DFT results

* bismuth niobate [No. 88]: DD-r²SCANH computed band gap E$_g$ 4.57 eV [measured: BiNbO4 (Pnna): band gap = 3.08 eV (powder, diffuse reflectance)]
* wolframite-type MgWO4 [P2/c], -2% biaxial strain in the (001) plane: optB88-vdW computed band gap E$_g$ 3.51 eV [measured: unstrained MgWO4 (wolframite, P2/c): band gap = 4.06 eV (direct, optical absorption)]
* Br1 C2 N1 O1 [No. 2]: HSE06+D3 computed band gap E$_g$ 4.58 eV
* ordered Ga$_{0.5}$Al$_{0.5}$Sb [No. 160]: r²SCAN computed band gap E$_g$ 0.63 eV
* molybdenum [No. 229], -0.8% (110) biaxial strain: HSE computed band gap E$_g$ 0.00 eV [measured: unstrained Mo (Im-3m): band gap = 0 eV (a metal, no gap)]
* Ca4 Mg1 Te5 [No. 71], +2% (001) biaxial strain: HSE computed band gap E$_g$ 2.40 eV
* Ba1 F6 Sr1 Zn1 [No. 44]: LDA computed band gap E$_g$ 4.98 eV
* Cd2 Mg1 Se6 Zn3 [No. 156]: HSE computed band gap E$_g$ 1.85 eV